Calculated properties

When rhombohedral PtN2O2 (R-3m) (+4.5% biaxial strain in the (0001) plane) is calculated with MACE-MPA-0+D3(BJ) (machine-learned potential) (remark: doubtful: it relaxed to a cell whose proportions differ from the given one's by over 8%), the volume is 15.9 Å³ per atom.

When tetragonal YNi2Zn4 (I4/mmm) is calculated with r²SCAN, the volume is 14.5 Å³ per atom.

We ran r²SCAN on monoclinic AlNb2Mo2W (Cm) and found that its volume is 16.3 Å³ per atom.

We ran AM05 on hexagonal close-packed Ru (+2% uniaxial strain along [1-100]) and found that its volume is 13.3 Å³ per atom. Measurements on unstrained Ru (P63/mmc) find a volume of 13.57 Å³/atom (diffraction).

We ran PBEsol on triclinic SrAgI5Br (P1) and found that its volume is 40.4 Å³ per atom.

We ran PBEsol on monoclinic Bi2Ge2O7 (C2/m) (at 12 GPa) and found that its volume is 12.0 Å³ per atom.

When Ni2Ga2Al (P-3m1) (+0.5% biaxial strain in the (0001) plane) is calculated with PBEsol, the volume is 13.5 Å³ per atom.

When tetragonal La2NiO2 (I4/mmm) is calculated with HSE06, the volume is 17.3 Å³ per atom.

We ran HSE06 on orthorhombic WCuAl (Fmmm) and found that its volume is 14.3 Å³ per atom.

We ran PBEsol on TaTi2Mo3Al2 (C2) and found that its volume is 15.6 Å³ per atom.

We ran PBEsol on Nb2AuC (R-3m) (+0.5% biaxial strain in the (10-10) plane) and found that its volume is 14.8 Å³ per atom.

When tetragonal PdZnAgCu (P4mm) is calculated with HSE06 (remark: doubtful: it relaxed to a cell whose proportions differ from the given one's by over 8%), the volume is 14.7 Å³ per atom.

When monoclinic MgCd2SeTe2 (Cm) is calculated with PET-MAD-S 1.6 (machine-learned potential), the volume is 32.4 Å³ per atom.

We ran r2SCAN+SOC on ScPtZn2 (Fm-3m) and found that its volume is 15.2 Å³ per atom.

When C15 TaCr2 (+1.5% biaxial strain in the (111) plane) is calculated with HSE06, the volume is 13.7 Å³ per atom. As measured, unstrained TaCr2 (P63/mmc) has a volume of 14.11 Å³/atom (diffraction).

We ran HSE06 on tetragonal Hf2Ge (I4/mcm) and found that its volume is 19.3 Å³ per atom.

When frohbergite (FeTe2) (at 3 GPa) is calculated with mBEEF, the volume is 20.0 Å³ per atom. In the lab, FeTe2 (Pnnm) at ambient pressure shows a volume of 21.44 Å³/atom (diffraction).

When GaAl3Sb4 (P-43m) is calculated with WC, the volume is 29.5 Å³ per atom.

We ran vdW-DF on cubic KAgGeCl6 (F-43m) and found that its volume is 25.8 Å³ per atom.

When TaSn (I4/mmm) is calculated with HSE06, the volume is 22.3 Å³ per atom.

When Be4CdTe5 (I-4m2) (-0.8% uniaxial strain along [001]) is calculated with PBEsol, the volume is 24.1 Å³ per atom.

When tetragonal PtPd2Al (I4/mcm) is calculated with MACE-MPA-0 (machine-learned potential), the volume is 15.1 Å³ per atom.

When orthorhombic Sb2OSe2 (Cmc21) is calculated with r²SCAN, the volume is 23.9 Å³ per atom.

We ran PBEsol+D3 on hexagonal LiBaP (P63/mmc) and found that its volume is 24.3 Å³ per atom.